{"compound": "Hf7 N1", "space_group": "R-3", "method": "r2SCAN meta-GGA", "mean atomic volume [A^3/atom]": 20.0}
{"compound": "Li2 O7 Si3(001)", "space_group": "Pbcm", "method": "band alignment in G0W0 (on r²SCAN's bands)", "E_vac − E_VBM (G0W0, lowest-energy surface) [eV]": 9.10, "EA (G0W0, most stable surface) [eV]": 0.01}
{"compound": "La1 O4 Sc2", "space_group": "Cmcm", "method": "r2SCAN meta-GGA", "ρ [g cm⁻³]": 5.46, "formation energy ΔEcp relative to the most competing phases [meV/atom]": 71, "crystal binding energy relative to isolated atoms [eV per atom]": 6.93, "DOS at EF [per eV per atom]": 0.20}
{"compound": "La1 Lu1 O3", "space_group": "Pnma", "method": "HSE06 hybrid DFT", "net magnetic moment μ [μB/atom]": 0.00}
{"compound": "MoAl2", "space_group": "Cmcm", "method": "r2SCAN meta-GGA", "net magnetic moment μ [μB/atom]": 0.00}
{"compound": "half-Heusler TaRhSn", "method": "DD-r²SCANH with spin-orbit coupling", "difference between the lowest direct and fundamental band gaps (E_dir − Eg) in DD-r2SCANH [eV]": 0.34}
{"compound": "In2SbTe3", "space_group": "Immm", "method": "r²SCAN+rVV10", "net magnetic moment μ [μB/atom]": 0.00}
{"compound": "Ni2 Rh1 Ti1(101)", "space_group": "P4/mmm", "method": "r2SCAN meta-GGA", "electron work function [eV]": 4.11}
{"compound": "Au1 Ga16 In15 Sb32", "space_group": "I-4m2", "method": "r²SCAN+rVV10", "calculated band-gap energy [eV]": 0.00}
{"compound": "In3 Sb1 Te2", "space_group": "Immm", "method": "r²SCAN+rVV10", "surface energy for the energetically favored orientation and termination [J/m^2]": 0.43, "electron work function for the energetically most favorable surface orientation and termination [eV]": 4.35}
{"compound": "N3 Ti4 Zn1", "space_group": "P63/mmc", "system": "Co interstitial (Co_i)", "method": "DFT-LDA", "binding energy of a single interstitial Co atom [eV]": 0.46, "V(host + one Co atom) − V(host) [Å3]": 2.2, "net cell magnetic moment change ΔM for one added Co atom [Bohr magnetons]": 0.00}
{"compound": "3R β-CuSCN", "space_group": "R3m", "method": "PBE0", "Eg (PBE0) [eV]": 4.15, "lab value": "band gap = 3.6 eV (beta, hexagonal (rhombohedral), powder, UV-visible absorption)"}
{"compound": "HgZn3Se4", "space_group": "I-42m", "method": "TASK", "calculated difference between the minimum direct gap and the fundamental gap with the TASK functional [eV]": 0.00}
{"compound": "Pd1 Se3 Si1", "space_group": "C2/m", "system": "As interstitial (As_i)", "method": "r²SCAN+rVV10, against HSE06's band edges", "donor energy level below the bottom of the conduction band [eV]": 1.28, "acceptor energy level EA measured from the top of the valence band [eV]": 1.43, "energy separation between the deepest defect level and the nearest band edge [eV]": 0.55}
{"compound": "Hf3 Sc1 Zr2(20-21)", "space_group": "P-62m", "method": "r2SCAN meta-GGA", "surface energy per unit area [J/m^2]": 1.99}
{"compound": "Cu2 Sb2 Sr1(112)", "space_group": "P4/nmm", "system": "slab: large", "method": "the study of adsorption in BEEF-vdW (on RPBE's structures)", "σ_BEEF-vdW(ΔE_ads(O)) [eV]": 0.47}